## Ba9SrTi10O30 in P4
HSEsol results
formation energy from the elements: -3.35 eV/atom

## cubic yttrium platinum antimonide (YPtSb) in F-43m
PBE+D3 results
formation energy from the elements: -1.21 eV/atom

## pyrite-type PtSb2
DFT-r2SCAN results
volume per atom: 22.9 Å^3/atom
measured: volume 22.28 Å³/atom (diffraction)

## pyrochlore-type La2Zr2O7
SCAN results
a: 10.798 Å
measured: a = 10.802 Å (cubic pyrochlore, 300 K, powder XRD)

## tetragonal HoAu2 intermetallic in I4/mmm
revTPSS results
volume per atom: 19.9 Å^3/atom
measured: volume 20.15 Å³/atom (diffraction)

## BaV6O11 in P63/mmc
r²SCAN+U results
volume per atom: 10.9 Å^3/atom

## KTiO(AsO4) in Pna21
PBE0 results
remark: of the electrons alone, at long wavelengths
index of refraction (n): 1.78
Δn: 0.0831
measured: size of the birefringence 0.0863 (at 1064 nm)

## orthorhombic KH3Se2O6 in Pbcn
BEEF-vdW results
a: 16.594 Å
b lattice parameter: 6.585 Å
cell length c: 6.640 Å

## monoclinic Rb5Li6B11O22 in C2
B3LYP results
calculated smallest valence-to-conduction band separation at the same k-point: 6.39 eV

## Gd3Ga5O12 in Ia-3d
r²SCANh results
remark: in its own antiferromagnetic order
magnetic moment: 0.00 μ_B/atom

## beta-Bi2Mo2O9
RPBE results
remark: the highest of several in any direction
LO phonon frequency at Γ: 917 1/cm

## Ca2AlTaO6 in P21/c
B3LYP results
formation energy from the elements: -3.37 eV/atom

## monoclinic K2EuGeSe5 in P2_1/c
RPBE results
remark: it relaxed far from the starting structure
a: 12.145 Å
b lattice parameter: 10.431 Å
cell length c: 9.248 Å
∠(a, c): 90.36 degrees

## defect stannite HgIn2Te4
r²SCAN+D4 results
shear modulus of a randomly oriented polycrystal: 14.7 GPa
isotropic Young's modulus: 37.7 GPa
ν (polycrystalline): 0.281
C11: 41.8 GPa
C12: 27.2 GPa
C13: 20.7 GPa
measured: C11 43.1 GPa (defect stannite, single crystal, ultrasonic pulse superposition), C12 25.4 GPa (defect stannite, single crystal, ultrasonic pulse superposition), C13 21.8 GPa (defect stannite, single crystal, 77 K, ultrasonic)

## CoPt3 in Pm-3m
vdW-DF2 results
volume per atom: 16.3 Å^3/atom
measured: volume 14.06 Å³/atom (diffraction)

## hercynite (FeAl2O4)
PBE0 results
C33: 274 GPa
C44: 125 GPa
C66: 125 GPa
measured: C44 133.5 GPa (single crystal, MHz ultrasonics)

## cubic MnPd intermetallic in Pm-3m
revPBE+D3 results
formation energy from the elements: -0.28 eV/atom

## LBO (LiB3O5) in Pna21
SCAN results
calculated smallest valence-to-conduction band separation at the same k-point: 7.13 eV
measured: band gap 7.75 eV (298 K, direct)

## GdAg2 in I4/mmm, on the r2SCAN structure
RPA results
formation energy from the elements: -0.28 eV/atom

## indium antimonide (InSb)
r²SCAN0 results
formation energy from the elements: -0.35 eV/atom
measured: formation enthalpy -30.5 kJ/mol

## Ti2GaN MAX phase
B3LYP results
a: 3.018 Å
cell length c: 13.327 Å
measured: a = 3 Å

## aluminum antimonide (AlSb)
r²SCAN+D4 results
shear modulus of a randomly oriented polycrystal: 32.7 GPa
isotropic Young's modulus: 82.5 GPa
ν (polycrystalline): 0.259
C11: 87.5 GPa
C12: 41.9 GPa
C13: 41.9 GPa
measured: shear modulus 31.1 GPa (zincblende, isotropic polycrystal average), Young's modulus 79.4 GPa (zincblende, isotropic polycrystal average), Poisson's ratio 0.33 (zincblende), C11 87.7 GPa (single crystal, 300 K), C12 44.3 GPa (300 K)

## Heusler Ni2MnSn, structure relaxed at the r²SCAN level
RPA results
remark: from α-Mn and white Sn
formation energy from the elements: -0.26 eV/atom
measured: formation enthalpy -119 kJ/mol (give or take 0.03, by high-temperature direct reaction calorimetry)

## Cu2SnS3 in Cc
PBE0 results
a: 6.674 Å
b lattice parameter: 11.574 Å
cell length c: 6.690 Å
∠(a, c): 109.43 degrees
measured: a = 6.65, b = 11.53, c = 6.66 Å (powder, on the paper's own axes)